Computed values

rock-salt TaC (space group Fm-3m) / DFT (r2SCAN) / modulus of rigidity (G) 232 GPa / Young's modulus 567 GPa [lab value: shear modulus = 216 GPa (room-temperature experiment of Brown et al. 1966), Young's modulus = 560 GPa]